Compound & Space group & System & Functional & Remark & Result & expt. \\
\hline
TaHfS2Te2 & P3m1 & substitutional bromine on the tellurium site (Br_Te) (next to 3 Ta), 12.5% Br doping & vdW-DF-cx & - & near-Fermi-level density of states (DOS, window half-width ≈ 0.4 eV) 0.416 states/eV per atom & - \\
Co2Hf3Si3 & Cmcm & - & DFT (PBEsol) & - & near-Fermi-level density of states (DOS, window half-width ≈ 0.4 eV) 0.718 states/eV per atom & - \\
Ag7Au5 & Pmm2 & neutral vacancy on the silver sublattice (V_Ag) (site 4 of 5), 36-atom supercell & HSE06 hybrid DFT & - & near-Fermi-level density of states (DOS, window half-width ≈ 0.4 eV) 0.237 states/eV per atom & - \\
Nb2Zr2CN & P4mm & - & r2SCAN meta-GGA & - & near-Fermi-level density of states (DOS, window half-width ≈ 0.4 eV) 0.640 states/eV per atom & - \\
In6YCa & P4/mmm & substitutional strontium on the yttrium site (Sr_Y), substitution level 1/4 & DFT (PBEsol) & - & near-Fermi-level density of states (DOS, window half-width ≈ 0.4 eV) 0.472 states/eV per atom & - \\
Bi2SnLa & P4/mmm & - & WC & - & near-Fermi-level density of states (DOS, window half-width ≈ 0.4 eV) 0.633 states/eV per atom & - \\
MnPt5P & P4/mmm & - & AM05 & - & near-Fermi-level density of states (DOS, window half-width ≈ 0.4 eV) 0.454 states/eV per atom; spin polarization ratio near the Fermi energy 32.98 %; largest local spin magnetic moment μ_spin 3.868 μB & ordered moment = 3.051 μB (for Mn, 9 K, powder neutron diffraction) \\
Ti4Zr3HfN4 & Pm & - & r²SCAN+SOC & - & near-Fermi-level density of states (DOS, window half-width ≈ 0.4 eV) 0.478 states/eV per atom & - \\
Al2Co2Ti & R3m & substitutional gallium on the cobalt site (Ga_Co) (next to 6 Al and 6 Co), substitution level 1/14 & DFT (PBEsol) & - & near-Fermi-level density of states (DOS, window half-width ≈ 0.4 eV) 0.974 states/eV per atom; spin polarization ratio near the Fermi energy -15.81 %; total spin moment ms of the cell 6.213 μB; largest local spin magnetic moment μ_spin 0.647 μB & - \\
Zn4AgCa & F-43m & - & DFT (PBEsol) & - & near-Fermi-level density of states (DOS, window half-width ≈ 0.4 eV) 0.397 states/eV per atom & - \\
Pd4Sn & Fdd2 & neutral Pd-on-Sn antisite, 30-atom cell & r²SCAN+SOC & - & near-Fermi-level density of states (DOS, window half-width ≈ 0.4 eV) 0.714 states/eV per atom & - \\
Pt2TiSe3Te3 & P3m1 & substitutional bromine on the tellurium site (Br_Te) (site 3 of 3), substitution level 1/12 & r²SCAN+D3(BJ) & doubtful: the cells may be in different spin or electronic states, so their differences needn't come from the stated change & near-Fermi-level density of states (DOS, window half-width ≈ 0.4 eV) 0.367 states/eV per atom; spin polarization ratio near the Fermi energy 32.01 %; total spin moment ms of the cell 1.516 μB; largest local spin magnetic moment μ_spin 0.594 μB & - \\
Cu7Ge & Fm-3m & - & BLYP & doubtful & near-Fermi-level density of states (DOS, window half-width ≈ 0.4 eV) 0.302 states/eV per atom & - \\
Ba2TiRuO6 & P4/mmm & P substituting for O (next to 2 Ru), 1 in 18 & HSE06 hybrid DFT & - & near-Fermi-level density of states (DOS, window half-width ≈ 0.4 eV) 0.141 states/eV per atom & - \\
Zr2Hf3S6Te4 & P1 & neutral vacancy on the sulfur sublattice (V_S) (site 4 of 6), 30-atom supercell & r²SCAN+D3(BJ) & - & near-Fermi-level density of states (DOS, window half-width ≈ 0.4 eV) 0.376 states/eV per atom & - \\
NiPt3Y2Ge4 & C222 & substitutional gallium on the germanium site (Ga_Ge) (site 2 of 3), substitution level 1/12 & BLYP & - & near-Fermi-level density of states (DOS, window half-width ≈ 0.4 eV) 0.543 states/eV per atom & - \\